HISS run on SrNiAl2 (Cmcm, No. 63) finished: theoretical bandgap energy = 0.00 eV
HSE06+D3 run on InTe (R-3m, No. 166) finished: theoretical bandgap energy = 0.94 eV; vs lab value: InTe (I4/mcm): band gap = 0.22 eV (polycrystal, optical absorption)